{"compound": "cubic NiFe", "space_group": "Pm-3m, #221", "method": "GGA-PBEsol", "density of states within about 0.2 eV of the Fermi energy [states/eV per atom]": 1.571, "average electron speed at the Fermi level [10⁵ m/s]": 2.416, "near-EF spin polarization [%]": -81.54, "largest single-site spin moment (m_max) [Bohr magnetons]": 2.691, "experimental value": "NiFe (alloy, Fm-3m): ordered moment 2.6 μB (for Fe, neutron diffuse scattering)"}
{"compound": "hexagonal PtRu5", "space_group": "P-6m2, #187", "system": "(0001) in-plane biaxial strain of +1.5%, no out-of-plane cell relaxation", "method": "r²SCAN", "density of states within about 0.2 eV of the Fermi energy [states/eV per atom]": 0.936, "E_strain [meV per atom]": 14.05, "average in-plane normal stress (+ tensile, − compressive) [GPa]": 10.52}
{"compound": "trigonal CdGePCl", "space_group": "P3m1, #156", "system": "lattice parameters set to CdSnPCl values", "method": "LDA", "density of states within about 0.2 eV of the Fermi energy [states/eV per atom]": 0.279}
{"compound": "HfTiN", "space_group": "Cmmm", "system": "-2% uniaxial strain along [010]", "method": "GGA-PBEsol", "density of states within about 0.2 eV of the Fermi energy [states/eV per atom]": 0.451, "E_strain [meV per atom]": 6.659, "longitudinal stress in uniaxial tension (+) or compression (−) [GPa]": -7.944}
{"compound": "WMo3", "space_group": "Cmmm", "system": "-4.5% uniaxial strain along [010]", "method": "GGA-PBE", "density of states within about 0.2 eV of the Fermi energy [states/eV per atom]": 0.611, "average electron speed at the Fermi level [10⁵ m/s]": 7.263}
{"compound": "2H-Au", "method": "GGA-PBE", "remark": "doubtful", "density of states within about 0.2 eV of the Fermi energy [states/eV per atom]": 0.314}
{"compound": "GeVCSn", "space_group": "Pmm2", "method": "revPBE", "density of states within about 0.2 eV of the Fermi energy [states/eV per atom]": 0.666, "average electron speed at the Fermi level [10⁵ m/s]": 3.519}
{"compound": "rhombohedral Al4C2Ge", "space_group": "R3m, #160", "system": "external pressure of 1.5 GPa", "method": "GGA-PBE", "density of states within about 0.2 eV of the Fermi energy [states/eV per atom]": 0.272}
{"compound": "Zr2TiMoN4", "space_group": "I-4m2", "method": "LDA", "density of states within about 0.2 eV of the Fermi energy [states/eV per atom]": 0.562}
{"compound": "hexagonal In2Ni3Cu", "space_group": "P-6m2, #187", "system": "(0001) in-plane biaxial strain of +1%, no out-of-plane cell relaxation", "method": "GGA-PBEsol", "remark": "doubtful", "density of states within about 0.2 eV of the Fermi energy [states/eV per atom]": 0.490, "average in-plane normal stress (+ tensile, − compressive) [GPa]": 2.914}
{"compound": "rock-salt VC", "space_group": "Fm-3m", "method": "GGA-PBEsol", "density of states within about 0.2 eV of the Fermi energy [states/eV per atom]": 0.551, "average electron speed at the Fermi level [10⁵ m/s]": 4.747}
{"compound": "hexagonal InTiZrN", "space_group": "P-6m2, #187", "system": "(0001) biaxial strain, ε = -2.25%", "method": "PW91", "density of states within about 0.2 eV of the Fermi energy [states/eV per atom]": 0.453}
{"compound": "tetragonal GaNi6Si", "space_group": "P4/mmm, #123", "system": "+2% axial strain in the [110] direction", "method": "optB88-vdW", "density of states within about 0.2 eV of the Fermi energy [states/eV per atom]": 0.917}
{"compound": "tetragonal perovskite AgCsF3", "method": "GGA-PBEsol", "density of states within about 0.2 eV of the Fermi energy [states/eV per atom]": 0.221}
{"compound": "Co2HfSi2", "space_group": "I4/mmm", "system": "+0.8% biaxial strain in the (001) plane", "method": "GGA-PBE", "density of states within about 0.2 eV of the Fermi energy [states/eV per atom]": 0.569, "E_strain [meV per atom]": 1.885, "average in-plane normal stress (+ tensile, − compressive) [GPa]": 2.490}
{"compound": "cubic HgY", "space_group": "Pm-3m, #221", "method": "GGA-PBEsol", "remark": "doubtful: the average over energy may be far from the value at the Fermi level itself, and can even change the other way", "density of states within about 0.2 eV of the Fermi energy [states/eV per atom]": 1.143}